Li2MnUCl8 in P2/m, No. 10
functional: r2SCAN+U+rVV10 shifted to the HSE06 gap
refractive index at 589 nm in a direction 35° from the a axis: 1.77
refractive index along the b axis at 589 nm: 1.81
principal refractive index at 589 nm (axis inclined 38° to c): 1.82

Ni3Cu in P63/mmc, No. 194
functional: r2SCAN
Ni 3d orbital occupancy per atom: 8.9
occupied Ni 3d band centre relative to EF: -1.98 eV
Cu 3d orbital occupancy per atom: 9.7
occupied Cu 3d band centre relative to EF: -3.00 eV

Ag2Au6In in C2/m, No. 12
functional: r2SCAN
mean Bader effective charge QB of Ag: 0.21 e
mean Bader effective charge QB of Au: -0.21 e
mean Bader effective charge QB of In: 0.84 e

BaAuH2 in P21/c, No. 14
functional: r2SCAN shifted to the HSE06 gap
principal refractive index at 589 nm (axis inclined 14° to c): 2.76
refractive index along the b axis at 589 nm: 2.96
refractive index at 589 nm in a direction 12° from the a axis: 3.10

Ca3Ag2Au in Cmmm
functional: r2SCAN
L* value: 81
color coordinate a*: -2
CIELAB yellow-blue coordinate b*: 7
C* (CIELAB color): 7

PbNi(SeO3)2 in Cmc21
functional: r2SCAN+U
volume: 15 Å^3/atom
experiment: volume 14.40 Å³/atom (293 K, diffraction)

Mg2AgAu in P4/mmm, No. 123
functional: r2SCAN
Ag-4d N(EF) per eV per Ag atom: 0.027
Au-5d N(EF) per eV per Au atom: 0.043

C15H17FN2O2 in P-1, No. 2
functional: r2SCAN+rVV10
energy above the convex hull: 220 meV atom⁻¹
cohesive energy per atom: 4.84 eV per atom
mass density: 1.41 g cm⁻³

YSc2InO in P4/mmm
functional: r2SCAN
unscreened Drude plasma energy: 3.62 eV
smallest principal Drude plasma energy ħω_p: 3.57 eV
energy of the lowest plasmon mode: 8.88 eV
localized surface plasmon resonance quality factor −ε1/ε2 at 633 nm: 0.14
solar absorptance αs (opaque): 49 %
visible transmittance T_vis at a film thickness of 10 nm: 25 %

La3IrAl3Ge2 in P-62m
functional: r2SCAN
Al 3p orbital occupancy per atom: 2.0
occupied Al 3p band centre relative to EF: -3.18 eV
Ge 4s orbital occupancy per atom: 1.3
occupied Ge 4s band centre relative to EF: -8.45 eV
Ge 4p orbital occupancy per atom: 2.8
occupied Ge 4p band centre relative to EF: -2.28 eV

Fe2Pd6Ag in C2/m, No. 12
functional: r2SCAN
density of states at the Fermi energy: 0.55 per eV per atom

ordered Cr2Ga0.5Al0.5 in P4/mmm, No. 123
functional: r2SCAN
absorption cross section per unit volume of a small sphere in water from 400 to 700 nm: 9.8 μm²/μm³
absorption cross section per unit volume of a small sphere in water from 700 to 1350 nm: 3.2 μm²/μm³

Cs2HgUCl6 in P21/m, No. 11
functional: r2SCAN+rVV10
average QTAIM atomic volume of Cs: 38.7 Å3
average QTAIM atomic volume of Hg: 43.8 Å3
average QTAIM atomic volume of U: 18.7 Å3
average QTAIM atomic volume of Cl: 33.0 Å3

K3Na3MnCl8 in R-3m, No. 166
functional: r2SCAN+U+rVV10
computed bandgap: 4.5 eV

CsPuGeS4 in P-1
functional: r2SCAN+rVV10
magnetization: 0.30 T

NbInSb in Fddd, No. 70
functional: r2SCAN
absorption cross section per unit volume of a small sphere in water from 400 to 700 nm: 8.7 μm²/μm³
absorption cross section per unit volume of a small sphere in water from 700 to 1350 nm: 4.0 μm²/μm³